TiAu₄ (space group I4/m), (001) in-plane biaxial strain of +1%
functional: PBEsol
remark: doubtful: the average over energy may be far from the value at the Fermi level itself, and can even change the other way
electronic density of states near the Fermi level (within about 0.2 eV): 0.616 states/eV per atom

Nb3Al2Mo4 (space group P-3m1)
functional: PBEsol
remark: without LO-TO splitting
highest optical phonon frequency at Γ: 311 cm^-1

Mg₃MnO₄ (space group Pmmm)
functional: PBEsol
length of lattice vector a: 3.002 angstrom
unit-cell parameter b: 4.260 angstrom
length of lattice vector c: 6.055 angstrom
theoretical density: 4.114 g/cm3
⟨d_NN⟩: 2.109 angstrom

scheelite-type ScVO₄ (space group I4₁/a)
functional: PET-OMat-S (machine-learned potential)
cell volume per atom: 10.8 A^3/atom
measured: ScVO4 (I41/amd): volume = 11.72 Å³/atom (diffraction)

Zr2PdSi2 (space group Immm)
functional: v2-sregTM
electronic density of states near the Fermi level (within about 0.2 eV): 0.616 states/eV per atom

Mn5Co (space group P-62m), +3% shear strain between [0001] and [11-20]
functional: PBEsol
calculated bandgap: 0.00 eV

VRu8 (space group I4/mmm)
functional: GFN1-xTB (tight binding)
Hill-averaged shear modulus G_H: 157.8 GPa
VRH Young's modulus: 382.4 GPa
C11: 454.1 GPa
C12: 51.31 GPa
C13: 151.8 GPa
C33: 369.8 GPa

Ba₃CaAg₄Se₂Te₂F₄ (space group I4mm)
functional: HSE06
cell volume per atom: 23.0 A^3/atom

Hg₂Mg₃S₄Se (space group I4̄m2)
functional: r2SCAN
remark: without LO-TO splitting
highest optical phonon frequency at Γ: 371 cm^-1

TaNbN (space group Cm), (001) in-plane biaxial strain of -0.75%
functional: r2SCAN
length of lattice vector a: 5.259 angstrom
unit-cell parameter b: 9.112 angstrom
length of lattice vector c: 4.990 angstrom
theoretical density: 11.99 g/cm3
⟨d_NN⟩: 2.146 angstrom
distance from tantalum to the closest atom in its first coordination shell: 2.135 angstrom

SnSiC₂ (space group Pmm2)
functional: rev-vdW-DF2
heat of formation: 0.70 eV atom⁻¹

Sr₂CdZnO₂Te₂ (space group P3m1)
functional: MACE-MPA-0 (machine-learned potential)
Hill-averaged shear modulus G_H: 18.43 GPa
VRH Young's modulus: 47.52 GPa
C11: 72.26 GPa
C12: 28.57 GPa
C13: 22.90 GPa
C33: 51.53 GPa

SrPd₅Ga₂ (space group Immm), (100) in-plane biaxial strain of +2.4%
functional: r2SCAN
cell volume per atom: 18.2 A^3/atom

87R-SiC (space group R3m), -1.2% biaxial strain in the (11-20) plane
functional: HSE06
calculated lowest direct band-gap energy E_dir: 4.090 eV
energy difference ΔE with respect to the unstrained lattice: 5.445 meV/atom
half-trace of the in-plane stress tensor (compression negative): -7.167 GPa
measured: unstrained SiC (cubic, F-43m): smallest direct gap = 6.0 eV (300 K)

RuI₃ (space group P3̄1m)
functional: r2SCAN+rVV10
cell volume per atom: 32.4 A^3/atom

Ba₂AlNbO₆ (space group Fm3̄m)
functional: PBEsol
wavenumber of the lowest-lying optical phonon at the Brillouin zone centre (negative if imaginary): 134.7 cm^-1
average high-frequency dielectric constant: 4.944
static refractive index n(0) averaged over directions: 2.224
birefringence n_∥ − n_⊥ relative to the optic axis: 0.000

Ta₈Ni (space group I4/mmm)
functional: EAM (force field)
wavenumber of the lowest-lying optical phonon at the Brillouin zone centre (negative if imaginary): 49.83 cm^-1

Fe₂Ni (space group Immm), (010) in-plane biaxial strain of +2%
functional: MEAM (force field)
remark: doubtful: it relaxed to a cell whose proportions differ from the given one's by over 8%
cell volume per atom: 11.8 A^3/atom

NbWRu2Co2 (space group Imm2)
functional: PBEsol
electronic density of states near the Fermi level (within about 0.2 eV): 1.475 states/eV per atom
spin polarization near E_F: -0.57 %
largest local magnetic moment (spin contribution): 0.225 Bohr magnetons

ZnInPTe (space group R3m)
functional: r2SCAN
directionally averaged hole effective mass (harmonic mean): 0.194 m₀

CoCu₃Ni₃ (space group Imm2)
functional: PET-OMat-S (machine-learned potential)
heat of formation: 0.05 eV atom⁻¹

TaRh (space group P2₁/m)
functional: PET-OMat-S (machine-learned potential)
B_0: 224 GPa

LaMnAl₄ (space group Pmma)
functional: r2SCAN
theoretical density: 4.442 g/cm3
⟨d_NN⟩: 2.601 angstrom
length of lattice vector a: 7.788 angstrom
unit-cell parameter b: 4.116 angstrom
length of lattice vector c: 7.038 angstrom
average nearest-neighbor distance at the 8-coordinate Mn site: 2.561 angstrom

LiZrPdAl (space group P4̄3m)
functional: mBEEF
cell volume per atom: 15.8 A^3/atom